According to RPBE, ScInN2 (R-3m) has a theoretical E_g of 1.79 eV. In the lab, ScAl2 (C15 (Cu2Mg type), Fd-3m) at ambient pressure shows a band gap of 0 eV (a metal, no gap). At the PBE level, cubic Laves phase ScAl₂ (5 GPa) shows a theoretical E_g of 0.00 eV. According to GW (G0W0 from PBE), Mg₃PAs (Cmme, orthorhombic) has a theoretical E_g of 1.04 eV. According to optB88-vdW, WMoSe₂Te₂ (P3m1, trigonal) has a theoretical E_g of 0.73 eV. According to HSE06, ZrSi₃Ge₄ (P3m1, trigonal) has a theoretical E_g of 0.47 eV. According to r²SCAN, SnGe₁₃ (Cm, monoclinic) (-3% (010) biaxial strain) has a theoretical E_g of 0.00 eV. At the HSE06@PBE level, LaYO₃ (P3m1, trigonal) (-2.4% (0001) biaxial strain) shows a theoretical E_g of 6.05 eV. In the lab, SrSi2 (P4132) shows a band gap of 0.04 eV (polycrystal, electrical transport). According to TPSS, SrSi₂ (P4₁32, cubic) has a theoretical E_g of 0.00 eV. According to HSE06, full-Heusler NbFe2Al (Fm-3m) has a theoretical E_g of 1.25 eV. According to HSE06@PBE, NaZnP (P4/nmm, tetragonal) (uniaxially strained by -3% along [001]) has a theoretical E_g of 1.56 eV. At the GW (G0W0 from PBE) level, Mo₂SSe₃ (P3m1, trigonal) (under +3% shear between [11̄00] and [112̄0]) shows a theoretical E_g of 1.04 eV. Measurements on unstrained InS (Pnnm) find a band gap of 1.9 eV (single crystal, 300 K, optical measurements). According to LDA, InS (R3m, rhombohedral) (with the lattice vectors of InSe) has a theoretical E_g of 0.15 eV. At the PBEsol level, a 2D sheet of MnBi₂Te₄ shows a theoretical E_g of 0.66 eV. According to HSE06, MgZnTe₂ (P3m1, trigonal) (+2% (0001) biaxial strain, out-of-plane dimension fixed) has a theoretical E_g of 1.94 eV. At the HSE06@PBE level, HfPtS₄ (P2/m, monoclinic) (+1.5% (100) biaxial strain) shows a theoretical E_g of 1.39 eV. In the lab, CdZn3O4 (alloy, P63mc) shows a band gap of 2.46 eV (film, near-band-edge luminescence). According to r²SCAN, CdZn₃O₄ (P4̄m2, tetragonal) has a theoretical E_g of 0.64 eV. At the PBEsol0 level, TlGaSSe (P3m1) (remark: doubtful: the step to a band edge, which was taken from another method's bands, may not hold here) shows a theoretical E_g of 1.28 eV. At the GW (G0W0 from PBE) level, VCoSi (F4̄3m, cubic) shows a theoretical E_g of 0.83 eV. At the rSCAN level, TiMoGe₂ (P6̄m2, hexagonal) shows a theoretical E_g of 0.00 eV. At the HSE06@PBE level, LiSr₂ReO₆ (Fm3̄m, cubic) (with the lattice vectors of LiBa₂ReO₆) shows a theoretical E_g of 3.42 eV. At the PBE+D3 level, KLaSn2O6 (I-42m) shows a theoretical E_g of 1.75 eV. According to HSEsol, LaBiAl₂O₆ (P4₂/mcm, tetragonal) has a theoretical E_g of 3.88 eV. When WS2 (2H, P63/mmc) is measured, the band gap is 1.35 eV (single crystal, 300 K, indirect, optical absorption). According to LDA, WS₂ (P4₂/mnm, tetragonal) has a theoretical E_g of 0.00 eV. At the mBJ level, MgCdSn₂O₆ (R3, rhombohedral) shows a theoretical E_g of 3.64 eV. When Si (Fd-3m) is measured, the band gap is 1.11 eV (300 K). At the GW (G0W0 from LDA) level, diamond cubic Si (Fd3̄m, cubic) shows a theoretical E_g of 1.22 eV. According to HSE06@PBE, a 2D sheet of BN has a theoretical E_g of 5.64 eV. According to HSE06, SnSi₃ (P4̄m2, tetragonal) has a theoretical E_g of 0.79 eV. According to PBEsol, MgMn₃Te₄ (P4̄m2, tetragonal) has a theoretical E_g of 1.18 eV. At the PBE level, W₂SeO₉ (P4/mmm, tetragonal) shows a theoretical E_g of 0.00 eV. According to HSE06@PBE, Pb₂SiSe₄ (P2₁/c, monoclinic) (+0.75% (001) biaxial strain) has a theoretical E_g of 2.11 eV. According to rVV10, TiTaTe4 (P-3m1) has a theoretical E_g of 0.00 eV. Experiment gives AgGaS2 (I-42d) a band gap of 2.58 eV. According to HSE06@PBE, tetragonal AgGaS₂ has a theoretical E_g of 2.20 eV.